Computed values

Q: What does r2SCAN give for InSn2SbO8 [C2/m]?
A: The formation enthalpy is -1.79 eV atom⁻¹.

Task: estimate the HSE06 result for KBiTi2O6 [R3].
Answer: formation enthalpy -2.48 eV atom⁻¹

Task: estimate the HSE06 result for tetragonal WO3 [P4/nmm].
Answer: formation enthalpy -2.12 eV atom⁻¹
In the lab, WO3 (P21/c) shows a formation enthalpy of -201.45 kcal/mol, or -2.1839 eV/atom (298 K, yellow form).

Task: estimate the r2SCAN+rVV10 result for Cs2TeI2Cl4 [I4/mmm].
Answer: formation enthalpy -1.38 eV atom⁻¹

Q: What does r2SCAN give for CrSiP [C2/m]?
A: The formation enthalpy is -0.19 eV atom⁻¹.

Task: estimate the r2SCAN result for Sr2AgZn3 [Imm2].
Answer: formation enthalpy -0.25 eV atom⁻¹

Task: estimate the r2SCAN result for LiAlB2O5 [C2/c].
Answer: formation enthalpy -2.78 eV atom⁻¹

Q: What does r2SCAN give for ThPtAl [P-62m]?
A: The formation enthalpy is -1.15 eV atom⁻¹.

Task: estimate the r2SCAN result for CsLaTiO4 [P4/nmm].
Answer: formation enthalpy -3.16 eV atom⁻¹

Task: estimate the r2SCAN result for Rh2Sb [Fm-3m].
Answer: formation enthalpy -0.37 eV atom⁻¹

Task: estimate the r2SCAN+rVV10 result for RbCl3 [P212121].
Answer: formation enthalpy -1.29 eV atom⁻¹

Task: estimate the r2SCAN result for Y2Ag2In [I4/mmm].
Answer: formation enthalpy -0.43 eV atom⁻¹

Task: estimate the r2SCAN+D4 result for LiBiTe2 [Fdd2].
Answer: formation enthalpy -0.57 eV atom⁻¹

Task: estimate the r2SCAN+rVV10 result for Na3AlAs2 [Ibam].
Answer: formation enthalpy -0.65 eV atom⁻¹

Task: estimate the HSE06 result for β-LiAsSe2.
Answer: formation enthalpy -0.60 eV atom⁻¹

Q: What does r2SCAN+rVV10 give for Zr2Si [I4/mcm]?
A: The formation enthalpy is -0.84 eV atom⁻¹.
When it is measured, the formation enthalpy is -210 kJ/mol (298 K).

Task: estimate the r2SCAN result for filled skutterudite YOs4P12.
Answer: formation enthalpy -0.66 eV atom⁻¹

Task: estimate the r2SCAN+rVV10 result for BaHI [P4/nmm].
Answer: formation enthalpy -1.47 eV atom⁻¹

Q: What does HSE06+D3 give for WMo2Te6 [Cm]?
A: The formation enthalpy is -0.27 eV atom⁻¹.

Q: What does r2SCAN+rVV10 give for KSnCl3 [P212121]?
A: The formation enthalpy is -1.67 eV atom⁻¹.

Q: What does r2SCAN give for Ta3Sb [Pm-3n]?
A: The formation enthalpy is -0.16 eV atom⁻¹.

Q: What does r2SCAN+D4 give for PtTe2 [P21/c]?
A: The formation enthalpy is -0.27 eV atom⁻¹.
Measurements on PtTe2 (P-3m1) find a formation enthalpy of -81 kJ/mol (powder, 298.15 K, calorimetry).

Q: What does r2SCAN+rVV10 give for La2NiIrC4 [Pmm2]?
A: The formation enthalpy is -0.38 eV atom⁻¹.

Task: estimate the r2SCAN result for CsAg3S2 [C2/m].
Answer: formation enthalpy -0.51 eV atom⁻¹